Calculated properties

Calculations on antifluorite Rb$_2$Te [Fm$\bar{3}$m] with PBEsol+D3 yield a volume of 48.6 Å³/atom.
When PbSe (Fm-3m) is measured, the volume is 28.71 Å³/atom (diffraction). Calculations on rock-salt PbSe [Fm-3m] with LAK yield a volume of 31.7 Å³/atom.
When unstrained B (R-3m) is measured, the volume is 7.32 Å³/atom (diffraction). Calculations on α-B (-3% (0001) biaxial strain) with r2SCAN+rVV10 yield a volume of 6.8 Å³/atom.
Experiment gives TiO2 (I41/amd) a volume of 11.36 Å³/atom (diffraction). With DFT (r2SCAN), we obtain for anatase TiO$_2$ [I4$_1$/amd] a volume of 11.5 Å³/atom.